Simulation summary

We ran r²SCAN on Ge2Si in I-4m2, tetragonal (+2% biaxial strain in the (110) plane) and found that its hole eff. mass (directional harmonic avg.) is 0.105 m₀, its strain energy per atom is 7.727 meV/atom and its mean in-plane stress σ∥ (positive = tensile) is 2.905 GPa.

We ran r²SCAN on cubic diamond (carbon) and found that its GH is 548.6 GPa, its Young's modulus (Voigt–Reuss–Hill average) is 1171 GPa, its elastic modulus C11 is 1112 GPa, its elastic modulus C12 is 120.2 GPa and its elastic modulus C44 is 586.8 GPa. Experiment gives C (Fd-3m) a shear modulus of 533.4 GPa (diamond, isotropic average), a Young's modulus of 1000 GPa (diamond, type IIa), a C11 of 1076 GPa (diamond, single crystal, 293 K, ultrasonic), a C12 of 124.8 GPa (diamond, single crystal, isotopically pure 12C, Brillouin scattering) and a C44 of 578 GPa (diamond, single crystal, 298 K, adiabatic).

We ran PBEsol on SrPbTi2O6 in Pmm2, orthorhombic (-2.25% biaxial strain in the (010) plane, other dimensions held) (remark: doubtful) and found that its hole eff. mass (directional harmonic avg.) is 0.800 m₀.

We ran PBE on NbTi3O8 in C2/m and found that its volume is 11 Å3/atom.

When CdHgZnSe3 in P3m1, trigonal is calculated with PBE+D3(BJ), the volume is 28 Å3/atom.

We ran PBE on Mn2ZrWO8 in Amm2, orthorhombic and found that its volume is 14 Å3/atom.

When Pb2TiSnO6 in Amm2, orthorhombic is calculated with PBE0, the computed minimum direct energy gap is 3.939 eV.

When a two-dimensional (2D) nanosheet of ScSbSTe2 is calculated with HSE06 (remark: doubtful), the ionization potential is 5.5 eV.

We ran HSE06 on Ba2ZrTiO6 in Amm2, orthorhombic (+3% biaxial strain in the (001) plane) and found that its computed energy band gap is 4.2 eV. When unstrained Ba2ZrTiO6 (alloy, Pm-3m) is measured, the band gap is 3.3 eV (diffuse reflectance).

We ran r²SCAN on SnSi3O8 in P1 and found that its enthalpy of formation is -2.6 eV atom⁻¹.

When RuNi3Si4 in Pm, monoclinic is calculated with PBEsol, the N(E) within ~0.2 eV of EF is 0.228 states/eV per atom.

When barium aluminum tantalate (Ba2AlTaO6) in Fm-3m, cubic is calculated with RPBE (remark: doubtful), the hole eff. mass (directional harmonic avg.) is 1.171 m₀.

We ran PBEsol on Cu2HgTiS4 in I-42m and found that its average electron effective mass is 0.64 m₀.

We ran HSE06 on In6PAs5 in Cm, monoclinic (-4.5% biaxial strain in the (100) plane) and found that its computed energy band gap is 0.6 eV.

We ran vdW-DF-C09 on Sr2MoReO6 in Fm-3m and found that its N(E) within ~0.2 eV of EF is 0.340 states/eV per atom.

We ran MACE-MPA-0 (machine-learned potential) on strontium germanate (SrGeO3) in R32, rhombohedral and found that its lowest zone-center optical phonon frequency (negative if imaginary) is -58.96 cm-1.

We ran PBEsol on SnSi9 in I-4m2, tetragonal (+1% uniaxial strain along [001]) and found that its strain energy per atom is 0.720 meV/atom and its longitudinal stress in uniaxial tension (+) or compression (−) is 1.098 GPa.

We ran AM05 on HfTiNb2C2N2 in P3m1, trigonal (+1% uniaxial strain along [11-20]) and found that its N(E) within ~0.2 eV of EF is 0.224 states/eV per atom, its strain energy per atom is 1.521 meV/atom and its longitudinal stress in uniaxial tension (+) or compression (−) is 4.699 GPa.

When Li4Co3OF8 in Cm, monoclinic (+2% biaxial strain in the (100) plane) is calculated with r²SCAN+rVV10, the magnetization M is 0.6 μB per atom.

We ran PBE on half-Heusler yttrium platinum bismuthide and found that its lowest zone-center optical phonon frequency (negative if imaginary) is 111.3 cm-1.

When InGaAsSb in R3m, rhombohedral (at 4 GPa) is calculated with PBE, the volume is 28 Å3/atom.

We ran HSE06@PBE on a two-dimensional (2D) nanosheet of Hf2PtS5Se (+2% uniaxial strain in its plane, at right angles to a shortest lattice vector) (remark: doubtful) and found that its ionization potential is 6.5 eV.

When K4TiSe4 in P-43m, cubic is calculated with PBEsol (remark: without LO-TO splitting), the maximum zone-center phonon frequency (no LO-TO splitting) is 335 cm-1.

We ran r²SCAN+D3(BJ)-ATM on GaAl3As4 in Amm2 (-1.5% uniaxial strain along [100]) and found that its volume is 22 Å3/atom.